Formula, Symmetry, System, Functional, Remark, Result, observed
CaCd₂Zn₃, No. 65, -, r2SCAN meta-GGA, -, bulk elastic modulus 62 GPa, -
LiGdSi₂N₄, No. 82, -, HSE06 hybrid DFT, -, formation energy from the elements -1.3 eV per atom, -
In₁₄Ga₁₃Sb₂P₂₇, No. 146, -, r²SCANh, -, volume 23 Å3/atom, -
Na2BaBi3TcO13, R3, -, vdW-DF-cx, -, ρ 5.72 g cm⁻³; energy above the convex hull of competing phases 50 meV/atom, -
FeNiP₆, No. 12, helium interstitial (Heᵢ), r2SCAN meta-GGA, -, Eb of one added He atom -0.23 eV; effective volume of one added helium atom 1.0 Å³; net cell magnetic moment change ΔM for one added He atom 0.00 μ_B, -
Sr₃₉LaCu₁₅HgO₆₄, No. 8, -, r²SCAN+U, -, net magnetic moment μ 0.0 μB per atom, -
Mg4Te3S, Pmm2, -, r2SCAN meta-GGA, -, r2SCAN high-frequency relative permittivity 4.78, -
Cu₇Se₄, No. 12, -, r2SCAN meta-GGA, -, bulk elastic modulus 43 GPa, -
Co₂ZnB₂, No. 65, -, r2SCAN meta-GGA, -, maximum local magnetic moment 0.85 μ_B; magnetization 0.00 T; unsigned degree of spin polarisation at EF 0.00 %; energy of the lowest non-ferromagnetic order relative to the ferromagnetic state -23 meV per magnetic atom, -
CaAcMgPI4, P3m1, -, r2SCAN meta-GGA, -, calculated minimum vertical gap between the valence and conduction bands 2.55 eV, -
VP2O7, P-1, -, r²SCAN+U, -, volume 13 Å3/atom, "volume 13.61 Å³/atom (293 K, diffraction)"
LiHoS₂, No. 166, -, r2SCAN meta-GGA, 4f levels left out, calculated minimum vertical gap between the valence and conduction bands 3.41 eV, -
FeW₄(N₂)₂(N₃)₂₂Br, No. 1, -, r²SCAN+rVV10, -, maximum local magnetic moment 3.10 μ_B; magnetization 0.00 T; energy of the lowest non-ferromagnetic order relative to the ferromagnetic state -23 meV per magnetic atom, -
MgAl₆As₄Se₄, No. 121, -, G0W0 with spin-orbit coupling, -, calculated energy band gap 3.0 eV, -
(101̄0)-oriented Nb₂W₅C₄O₂N₂ surface, No. 194, -, r2SCAN meta-GGA, perhaps lowered by a distortion, surface energy γ 3.4 J m-2, -
Mn₃MoN₄, No. 31, -, HSE06 hybrid DFT, -, calculated minimum vertical gap between the valence and conduction bands 2.65 eV; calculated band gap in the presence of spin-orbit coupling 2.58 eV; ρ 5.09 g cm⁻³; energy above the convex hull of competing phases -37 meV/atom, -
YThAsO₂, No. 12, -, r²SCAN+rVV10, -, formation energy from the elements -3.2 eV per atom, -
Rh3Pb2Sn, P6/mmm, -, r²SCAN+rVV10, -, volume 20 Å3/atom, -
BaAg₂SiS₄, No. 121, -, DD-r²SCANH with spin-orbit coupling, -, DD-r2SCANH minimum direct gap minus fundamental gap 0.52 eV, -
Ti₃Cr₃O, No. 227, -, r2SCAN meta-GGA, -, shear modulus of elasticity 113 GPa; Young's modulus of elasticity 288 GPa, -
Ga₂Ti₂O₇, No. 15, -, HSE06 hybrid DFT, -, calculated energy band gap 5.0 eV, -
LiTa₆Nb₁₂C₁₅S₆, No. 157, -, r2SCAN meta-GGA, -, formation energy from the elements -0.8 eV per atom, -
ZrCuGa, No. 216, -, r2SCAN meta-GGA, -, formation energy from the elements -0.4 eV per atom, -
HgTiTeO₆, No. 149, -, r2SCAN meta-GGA, -, net magnetic moment μ 0.0 μB per atom, -
LiLa₇Ni₈O₁₆(O₂)₈, No. 1, -, r²SCAN+U, -, calculated energy band gap 0.1 eV, -
Ca₈PtGe₁₅O₄₀, No. 6, -, r²SCANh, -, volume 11 Å3/atom, -
Ag₈Mn₇PoF₄₈, No. 1, -, r2SCAN meta-GGA, the magnetic order is undecided, net magnetic moment μ 0.2 μB per atom, -
(101)-oriented Ag₃Hg₂Zn₂ surface, No. 139, -, r2SCAN meta-GGA, -, surface energy γ 0.8 J m-2, -
(310)-oriented Pt₃GaGe₅ surface, No. 31, -, r2SCAN meta-GGA, -, surface energy γ 0.9 J m-2, -
(122̄)-oriented Ag₅CdBeAl₅Te₁₂ surface, No. 5, -, r2SCAN meta-GGA, -, surface energy γ 0.3 J m-2, -
TaNi₄Pb, No. 216, -, r2SCAN meta-GGA, -, bulk elastic modulus 197 GPa, -
CaTiF5, C2/c, -, r²SCAN+U+rVV10, -, ρ 2.93 g cm⁻³; energy above the convex hull of competing phases 11 meV/atom, -